Crystal; Space group; System; Method; Atomic volume [Å³ per atom]; experimental value
bcc Fe; Im-3m; -; DFT (PBE); 11.5; volume 11.73 Å³/atom (diffraction)
Ru3Rh; Pmm2; -; DFT (PBEsol); 13.4; -
SmCo2ZnGa; P4/nmm; -; DFT (PBE); 16.5; -
NbWS3Se; P3m1; -1% isotropic strain within the (0001) plane; GFN1-xTB (tight binding); 16.8; -
In3Li5O4; C2/m; at p = 5 GPa; DFT (PBE); 12.1; -
NbP; I41md; -3% biaxial strain in the (001) plane; r2SCAN+rVV10; 15.5; -
Sn3PO4F3; R3; -1% biaxial strain in the (0001) plane; PET-OMat-S (machine-learned potential); 18.5; unstrained Sn3PO4F3 (R3): volume 17.34 Å³/atom (diffraction)
CoNiSi4; R-3m; -; PET-OMAD-S (machine-learned potential); 12.7; -
ZrMoCN; P-3m1; -1.5% biaxial strain in the (0001) plane; DFT (PBEsol); 11.1; -
InGaAl2N4; I-4; at p = 10 GPa; DFT (PBEsol); 11.2; -
TiSi3O8; I-42d; I-4 atomic arrangement; rigid-ion Morse (force field); 18.4; -
ordered Cd0.5Zn0.5O; P3m1; -; MACE-MPA-0 (machine-learned potential); 14.6; -
CdZn5S6; P3m1; -; PBE+D3; 20.3; -
MnZnO2; I4_1/amd; -; DFT (PBE); 10.8; -
Pb3GeSn2; Imm2; -; DFT (PBEsol); 35.8; -
SrHfO3; P4mm; -; DFT (PBEsol); 13.9; -
La3Si7; Cmmm; -; DFT (PBEsol); 21.1; -
ZrMo2ReS8; P3m1; +1.2% isotropic strain within the (0001) plane; PBE+D3(BJ); 18.6; -
ordered V5Sn1.5Si1.5; P-62m; -1.2% isotropic strain within the (10-10) plane; PET-OMAD-S (machine-learned potential); 14.5; -
Ta2CrN3; P-62m; at p = 3 GPa; DFT (PBEsol); 10.5; -
β-NiZn; Pm-3m; -; DFT (PBEsol); 11.5; volume 12.30 Å³/atom (diffraction)
ErMn2F8; I-42m; -; PBE+U; 12.8; -
Pb2HfZrO6; P4/mmm; at 5 GPa; SevenNet-l3i5 (machine-learned potential); 14.2; -
ScCuMn2S4; P4/mmm; at p = 4 GPa; MACE-MPA-0 (machine-learned potential); 15.5; -